Simulation summary

| formula | space group | system | functional | remark | result | experiment |
|---|---|---|---|---|---|---|
| ordered Na0.5Li0.5NbSe2 | P-3m1, trigonal | - | DFT (r2SCAN) | without LO-TO splitting | highest zone-center phonon 367 cm⁻¹ | - |
| FeLiBr2I2 | C2, monoclinic | +0.75% biaxial strain in the (001) plane | vdW-DF2 | - | hole mass (harmonic mean over directions) 2.538 m_e; largest spin moment on one atom 3.535 μB | - |
| MgAl2SnO6 | P-3m1 | at 6 GPa | SCAN+rVV10 | - | calculated band gap 0.52 eV | - |
| Ti3Co2NiSi3 | Cm | - | SevenNet-0 (machine-learned potential) | - | shear modulus (Hill average) 37.64 GPa; Young's modulus (Hill average) 104.7 GPa; Poisson's ratio (Hill average) 0.391; longitudinal speed of sound in a polycrystal 6.415 km/s; transverse speed of sound in a polycrystal 2.717 km/s; elastic Debye temperature 373.9 K | - |
| MgCaSrPAs | Cmc21, orthorhombic | - | DFT (r2SCAN) | - | formation energy -1.28 eV per atom | - |
| Sb2AsS2 | C2/m | +2.25% biaxial strain in the (001) plane | HSE06+D3 | - | volume 24.8 Å³ per atom | unstrained Sb2AsS2 (C2/m): volume 24.04 Å³/atom (diffraction) |
| IrMnMoGe | F-43m, cubic | -2% uniaxial strain along [001] | DFT (r2SCAN) | doubtful | magnetic moment 0.52 μB per atom | - |
| scandium oxide | Pbca, orthorhombic | - | hybrid DFT (HSE06) | - | calculated smallest direct gap 5.822 eV | Sc2O3 (Ia-3): band gap 6.0 eV (approximate) |
| ordered TiRhSb0.75As0.25 | P-43m, cubic | - | DFT (r2SCAN) | - | electron effective mass 0.61 electron masses | - |
| SnGa5Ba5 | P-6m2, hexagonal | +3.6% biaxial strain in the (0001) plane | hybrid DFT (HSE06) | - | calculated band gap 0.00 eV | - |
| Rh4NiPtAl6 | C2/m | - | DFT (PBEsol) | - | density of states within about 0.4 eV of the Fermi level 0.334 states/eV per atom; shear modulus (Hill average) 89.43 GPa; Young's modulus (Hill average) 233.9 GPa; Poisson's ratio (Hill average) 0.307; longitudinal speed of sound in a polycrystal 6.083 km/s; transverse speed of sound in a polycrystal 3.207 km/s | - |
| Al2Ga4P3As3 | Pm, monoclinic | - | DFT (PBEsol) | - | formation energy -0.40 eV per atom | - |